Benchmark for C5H7N5O2S (P21/c)

Volume. Experiment gives 10.74 Å³/atom (173 K, diffraction). Calculations give 10.31 Å³/atom with r2SCAN+rVV10.